1. cubic Mg₄SnGeO₈ (space group F4̄3m, No. 216): MACE-MPA-0 (machine-learned potential) cell volume per atom 11.1 Å3/atom
2. MgHg4STe4 (space group Imm2): PBEsol cell volume per atom 32.0 Å3/atom
3. rhombohedral Sc₄PdNi₂Cu (space group R3̄m, No. 166): HSE12s cell volume per atom 16.7 Å3/atom
4. orthorhombic Cu₂GeSe₃, (001) biaxial strain, ε = +1%: r2SCAN cell volume per atom 21.7 Å3/atom; vs experiment: unstrained Cu2GeSe3 (Cc): volume = 21.48 Å³/atom (293 K, diffraction)